Computed values

Crystal & Space group & Case & Functional & Remark & Result & experiment \\
\hline
Pb3Sc4O12 & P-1 & - & r2SCAN & - & V/N 12.5 Å³ per atom & - \\
Zr2GeSiSbTe & P-4m2 & - & r2SCAN & - & computed VBM–CBM gap 0.00 eV & - \\
orthorhombic Ta2VB4 & Immm & (0 1 5) face & r2SCAN & - & electron work function 4.76 eV & - \\
CaIrO3 & C2/m & - & r2SCAN & - & V/N 12.1 Å³ per atom & CaIrO3 (Cmcm): volume = 11.30 Å³/atom (100 K, diffraction) \\
tetragonal BaIrSi & P4/nmm & - & vdW-DF-cx & - & heat of formation -0.73 eV atom⁻¹ & - \\
orthorhombic ordered BeTe0.5Se0.5 & Cmmm & (1 1 0) face & r2SCAN+rVV10 & - & IP 5.63 eV & - \\
IrTe2 & P-3m1 & - & r2SCAN+rVV10 & - & ρ 10.15 g/cm^3; decomposition energy (negative if stable) 36 meV per atom; cohesive energy (E_coh) 4.46 eV atom⁻¹; density of states at the Fermi level 0.57 per eV per atom & density = 10.3 g/cm³ (X-ray density) \\
BaNbF7 & Pa-3 & - & r2SCAN & - & heat of formation -3.77 eV atom⁻¹ & - \\
hexagonal Mo2SiC & P63/mmc & (10-10) face & r2SCAN & - & specific surface energy 1.36 J/m² & - \\
cubic CsRbNaFeF6 & F-43m & - & r2SCAN+U & - & Wulff-shape surface energy Σγ_hkl A_hkl/ΣA_hkl 0.45 J/m²; area fraction of the dominant facet family in the Wulff shape 44 %; Wulff shape flatness 1; crystal elongation from the Wulff construction 1; particle sphericity from the Wulff construction 0.97; energy of formation of a 5 nm nanocrystal -2.907 eV atom⁻¹ & - \\
monoclinic V5B12 & C2/m & - & r2SCAN & - & decomposition energy (negative if stable) 33 meV per atom; density of states at the Fermi level 0.39 per eV per atom & - \\
BaLa3S4 & P63/mmc & - & r2SCAN+rVV10 & - & shear modulus G 38 GPa; elastic modulus (E) 97 GPa & - \\
hexagonal ordered Ge0.75Si2.25N4 & P-6 & - & r2SCAN & - & net spin moment 0.00 μB per atom & - \\
hexagonal Pd6Ge2Te & P-62m & (0001) face & r2SCAN & on the Pd3Te2 side of (0001), next to Pd & DFT-r2SCAN energy of side-by-side H2 dissociation products -0.41 eV; r2SCAN TS energy for H2 dissociation relative to the gas-phase molecule and clean surface -0.07 eV & - \\
monoclinic RhBiSb & P21/c & (1 0 0) face & r2SCAN+rVV10 & - & electron work function 4.52 eV & - \\
Gd12Al17Si3O45N3 & P1 & - & r2SCAN & - & B0 186 GPa & - \\